Simulation summary

Compound & Symmetry & System & observed & Theory & Result \\
\hline
WI$_4$Cl$_2$ & No. 2 & - & - & r2SCAN with spin-orbit coupling & band gap by r2SCAN with spin-orbit coupling 0.00 eV; topological band gap by r2SCAN 0.00 eV \\
HfPtSi (hafnium platinum silicide) & No. 216 & - & - & G0W0 from r2SCAN & least direct gap by G0W0 from r2SCAN 2.66 eV; excess of the least direct gap over the band gap by G0W0 from r2SCAN 1.08 eV \\
AuReO$_4$ (gold rhenium oxide) & No. 15 & - & - & r²SCAN & volume 18.7 Å³/atom \\
CeTi$_2$O$_6$ (cerium titanium oxide) & No. 12 & - & CeTi2O6 (C2/c): volume 12.28 Å³/atom (diffraction) & a learned potential, at 300 K with vibrations, on a structure that the potential relaxed and DFT didn't & volume at 300 K with vibrations by a learned potential 12.33 Å³ per atom \\
Hg$_7$Te$_6$I$_2$ & No. 44 & - & - & HSE06 with spin-orbit coupling & band gap with spin-orbit coupling in HSE06 0.93 eV; spin splitting at the valence edge in HSE06 4 meV; Rashba coefficient of the valence edge in HSE06 0.15 eV Å; share of the valence edge's spins on one axis in HSE06 92 %; overall share of the valence edge's spins on one axis in HSE06 54 %; spin splitting at the conduction edge in HSE06 2 meV \\
antiperovskite Sc3InB & Pm-3m & - & - & r²SCAN & formation energy -0.49 eV/atom \\
YAlC (yttrium aluminum carbide) & No. 63 & - & - & r2SCAN+rVV10 & energy above competing phases 4 meV/atom; states at Fermi level 0.12 per eV per atom \\
CaCoN & P42/mmc & - & - & r²SCAN & largest atomic moment 1.40 μB; magnetisation 0.00 T; lead of parallel spins over the best other order -241 meV per magnetic atom \\
CsPHF$_5$ & No. 1 & - & - & HSE & calculated least direct gap 9.41 eV \\
K2CN2 & C2/m & - & - & HSE06+D3 & volume 17.2 Å³/atom \\
HgF$_2$ (mercury fluoride) & No. 62 & - & - & HSE & calculated least direct gap 2.68 eV \\
KMgAs (potassium magnesium arsenide) & No. 216 & - & - & an independent-particle absorption spectrum (r2SCAN, shifted to HSE06's gap) & photon energy at which absorption reaches 1 per μm 1.39 eV; electronic permittivity by independent particles 7.81; spread of the onset of absorption between polarisations 0.00 eV; calculated height of the onset of absorption above the band gap 0.04 eV \\
MgInCl$_3$ (magnesium indium chloride) & No. 221 & - & - & r2SCAN+rVV10 & volume 24.1 Å³/atom \\
K3NbWO7 & Cmc21 & - & - & r²SCAN & magnetic moment 0.00 μB/atom \\
TiCrP & P-62m & - & - & r²SCAN & largest atomic moment 0.46 μB; magnetisation 0.09 T; size of the spin polarisation at Fermi level 59 %; lead of parallel spins over the best other order 5 meV per magnetic atom \\
CsAlMo$_2$O$_8$ (cesium aluminum molybdenum oxide) & No. 147 & - & - & r²SCAN & formation energy -2.45 eV/atom \\
YLuO$_2$Te & No. 164 & - & - & r²SCAN & calculated band gap 0.92 eV \\
Si$_2$O$_3$F$_2$ & No. 43 & - & - & r2SCAN+rVV10 & magnetic moment 0.00 μB/atom \\
BiOBr & No. 63 & - & BiOBr (P4/nmm): volume 20.64 Å³/atom (diffraction) & HSE06+D3 & volume 21.8 Å³/atom \\
monoclinic VLaO$_4$ & - & - & volume 13.91 Å³/atom (diffraction) & r²SCAN & volume 13.9 Å³/atom \\
LaCuSi (lanthanum copper silicide) & No. 194 & - & - & r2SCAN+rVV10 & formation energy -0.67 eV/atom \\
PdLi$_3$HF$_2$ & No. 160 & - & - & r²SCAN & density 4.27 g/cm³; cohesive energy 3.77 eV/atom; states at Fermi level 0.087 per eV per atom \\
Cd$_3$UO$_6$ (cadmium uranium oxide) & No. 14 & temperature: 300 & - & Boltzmann equation in PET-OMat, on a structure that the potential relaxed and DFT didn't & mean lattice thermal conductivity at 300 K by the Boltzmann equation in a learned potential 1.71 W/(m K); lattice thermal conductivity in its best direction at 300 K by the Boltzmann equation in a learned potential 2.11 W/(m K); lattice thermal conductivity in its worst direction at 300 K by the Boltzmann equation in a learned potential 1.44 W/(m K); ratio of the best direction's lattice thermal conductivity to the worst's at 300 K by the Boltzmann equation in a learned potential 1.46; mean lattice thermal conductivity with one isotope of each element at 300 K by the Boltzmann equation in a learned potential 1.71 W/(m K); mean width of the phonons, as a share of their frequency, at 300 K by the Boltzmann equation in a learned potential 4.8 % \\
Ti$_5$Te$_4$ (titanium telluride) & No. 87 & - & volume 21.65 Å³/atom (diffraction) & r²SCAN & volume 21.7 Å³/atom \\